First-principles data

When hexagonal TiVGeC (P63mc, No. 186) is calculated with r2SCAN, the V/N is 12.5 Å³/atom. We ran r2SCAN on tetragonal ScTiAs (I4/mmm, No. 139) and found that its V/N is 17.9 Å³/atom. When orthorhombic MnCu3Au2 (Fddd, No. 70) is calculated with r2SCAN, the V/N is 14.2 Å³/atom. We ran r2SCAN on Ba3Bi2ThO9 (P-3m1) and found that its V/N is 17.5 Å³/atom. We ran r2SCAN+U on monoclinic NH5FeP3O10 (C2/c, No. 15) and found that its V/N is 11.1 Å³/atom. We ran r2SCAN on hexagonal Y3CoAl3Si2 (P-62m, No. 189) and found that its V/N is 18.8 Å³/atom. We ran r2SCAN on orthorhombic TlBaVO4 (Pnma, No. 62) and found that its V/N is 17.4 Å³/atom. When it is measured, the volume is 17.25 Å³/atom (diffraction). We ran r2SCAN+U+rVV10 on tetragonal Rb2WBr2Cl4 (I4/mmm, No. 139) and found that its V/N is 29.0 Å³/atom. When orthorhombic Cs3NdMo3O12 (Pnma, No. 62) is calculated with r2SCAN, the V/N is 20.2 Å³/atom. When Cs3NdMo3O12 (Pnma) is measured, the volume is 19.86 Å³/atom (diffraction). We ran r2SCAN+rVV10 on orthorhombic Sr2LaSnSe5 (Cmc21, No. 36) and found that its V/N is 29.0 Å³/atom. We ran r2SCAN+rVV10 on triclinic Na2CuAuBr6 (P1, No. 1) and found that its V/N is 27.3 Å³/atom. We ran r2SCAN on LaMgNiGe2 (P4/nmm) and found that its V/N is 19.6 Å³/atom. When cubic MgGa3 (Pm-3m, No. 221) is calculated with r2SCAN, the V/N is 17.8 Å³/atom. When V3P2 (Pnma) is calculated with r2SCAN, the V/N is 13.0 Å³/atom. We ran r2SCAN on tetragonal Ca2Zn3Ga4Sn (P-4m2, No. 115) and found that its V/N is 20.0 Å³/atom. We ran r2SCAN on orthorhombic Ba2MgGa2 (Immm, No. 71) and found that its V/N is 33.6 Å³/atom. We ran r2SCAN on tetragonal Sr2Pt3CuSb4 (P-4m2, No. 115) and found that its V/N is 23.2 Å³/atom. When orthorhombic SbAs3 (Pmmn, No. 59) is calculated with r2SCAN, the V/N is 24.4 Å³/atom. When orthorhombic Y3RuGe2 (Pnma, No. 62) is calculated with r2SCAN, the V/N is 23.0 Å³/atom. We ran r2SCAN+rVV10 on C16H8N2 (P-1) and found that its V/N is 10.0 Å³/atom. As measured, it has a volume of 10.40 Å³/atom (293 K, diffraction). When monoclinic Na2CrHf2S6 (C2/m, No. 12) is calculated with r2SCAN, the V/N is 21.4 Å³/atom. We ran r2SCAN on rhombohedral SrCaLa2In4 (R-3m, No. 166) and found that its V/N is 30.9 Å³/atom. When hexagonal TiTa2B6 (P6/mmm, No. 191) is calculated with r2SCAN, the V/N is 8.9 Å³/atom. When NaIn (Fd-3m) is calculated with r2SCAN, the V/N is 24.5 Å³/atom. Experimentally, it has a volume of 24.63 Å³/atom (diffraction).